First-principles data

compound & symmetry & system & method & remark & result & measured \\
\hline
ZrRhCuSi2 & I-4m2 & neutral Zr-on-Rh antisite, 25-atom cell, from the pure elements & rMS-RPBEl & doubtful: it includes the strain energy of another functional's geometry & formation energy E$_f$ 2.43 eV & - \\
intermetallic TiCoAl$_4$ & Amm2, #38 & (010)-oriented surface, 7.8 Å thick film & GGA-PBEsol & - & specific surface energy 1.70 J/m² & - \\
intermetallic ScHfIr$_2$ & I4/mmm, #139 & - & PET-OMAD-S (machine-learned potential) & - & E$_f$ -0.97 eV per atom & - \\
In6GaBi2 & - & (001) film, about 8 Å thick (on the ordered crystal's own axes) & r²SCAN & - & DOS near E$_F$ (about ±0.2 eV) 0.431 states/eV per atom & - \\
barium iridium phosphide (BaIr$_8$P$_4$) & I4/m, #87 & - & HSE & doubtful: it includes the strain energy of another functional's geometry & E$_f$ -0.66 eV per atom & - \\
Sc4TiN4 & I4/m & (100) surface, 3.5 Å film & GGA-PBEsol & - & DOS near E$_F$ (about ±0.2 eV) 1.024 states/eV per atom & - \\
intermetallic BaPd$_2$Au & R$\bar{3}$m, #166 & (11$\bar{2}$0)-oriented surface, 4.6 Å thick film & HISS & - & work function φ 3.62 eV & - \\
nickel copper oxide (NiCu$_3$O$_6$) & Cmmm, #65 & Cl at the O position (Cl$_{O}$) (4-fold site), 1-in-18 replacement & r²SCAN & - & DOS near E$_F$ (about ±0.4 eV) 0.327 states/eV per atom; near-E$_F$ spin polarization -34.14 %; net μ$_{spin}$ per cell 9.986 μ_B; maximum site-projected spin moment 0.930 μ_B & - \\
lanthanum cobalt nickel nitride (La$_2$CoNiN) & P4/mmm, #123 & neutral Co-on-La antisite (Co$_{La}$), 30 atoms/cell & HSE & - & net μ$_{spin}$ per cell 11.7 μ_B; maximum site-projected spin moment 2.225 μ_B & - \\
Zr$_2$HfS$_3$Se$_3$ & - & As at the S position (As$_{S}$) in a sheet, 1-in-12 replacement & r2SCAN+D3(BJ) & - & calculated largest spacing between adjacent energy levels near the Fermi level 0.942 eV; calculated HOMO-LUMO energy gap ΔE$_{HL}$ 0.000 eV & - \\
NiAs-type TiSe & P63/mmc & Ag substituting for Ti, 1 in 18 & GGA-PBEsol & - & DOS near E$_F$ (about ±0.4 eV) 0.671 states/eV per atom & - \\
Bi$_2$Te$_2$Se & P2$_1$/m, #11 & (010)-oriented surface, 10.8 Å thick film & r²SCAN & doubtful: the cell's symmetry or starting geometry may have kept it from a lower structure & EA 4.80 eV & - \\
LuCuO2 & R-3m & Zr substituting for Lu, 1 in 7 & r²SCAN & - & net μ$_{spin}$ per cell 1 μ_B; maximum site-projected spin moment 0.330 μ_B & - \\
HgCu$_2$GeS$_2$Te$_2$ & Fmm2, #42 & (110)-oriented surface, 8.7 Å thick film & r²SCAN & doubtful: the gap is so narrow that the bands may be crossed or inverted & calculated minimum direct band gap 0.236 eV & - \\
Mn3Si & Fm-3m & - & DFT-LDA & - & DOS near E$_F$ (about ±0.4 eV) 1.111 states/eV per atom; near-E$_F$ spin polarization 47.20 %; maximum site-projected spin moment 1.809 μ_B & ordered moment 1.72 μB (single crystal, for Mn, single-crystal neutron diffraction) \\
intermetallic TaPt & P4/nmm, #129 & neutral vacant Ta site (Va$_{Ta}$), 32 atoms/cell & HSE & - & DOS near E$_F$ (about ±0.4 eV) 0.414 states/eV per atom & - \\
intermetallic Sc$_2$Ga$_2$Al & P4/mbm, #127 & neutral vacant Ga site (Va$_{Ga}$), relative to the pure elements, supercell of 30 atoms & PET-OMAD-S (machine-learned potential) & - & formation energy E$_f$ 1.69 eV & - \\
L21 AlFeCo$_2$ & - & Sn at the Al position (Sn$_{Al}$), 1-in-8 replacement & r²SCAN & - & net μ$_{spin}$ per cell 41.07 μ_B; maximum site-projected spin moment 2.997 μ_B & - \\
InBiSb & P63/mmc & - & PET-OMat-S (machine-learned potential) & doubtful: the cell and its end members may not have kept one structure & ΔH$_{mix}$ relative to InBi$_2$ (P6/mmm) and InSb$_2$ (P6/mmm) 2.851 meV per atom & - \\
Co2PtCu12Al & C2/m & - & GGA-PBEsol & - & unit-cell parameter a 12.92 Å; b-axis length 3.632 Å; lattice parameter c 7.986 Å & - \\
intermetallic Ni$_6$Co$_3$Cu$_2$Al & Immm, #71 & - & EAM (force field) & - & compression modulus 151 GPa & - \\
PbClI & P3m1, #156 & 2D slab, 1 ML & HSE & - & calculated E$_{gap}$ 3.79 eV & - \\
intermetallic SrPd$_5$Bi$_2$ & Immm, #71 & (001)-oriented surface, 5.7 Å thick film & r²SCAN & - & specific surface energy 0.99 J/m² & - \\
intermetallic Ru$_3$Ga$_2$Al & - & thin film exposing the (010) face, roughly 13 Å in thickness, a {110} face of the cubic parent, outermost gallium substituted with germanium & GGA-PBEsol & - & DOS near E$_F$ (about ±0.2 eV) 0.848 states/eV per atom & - \\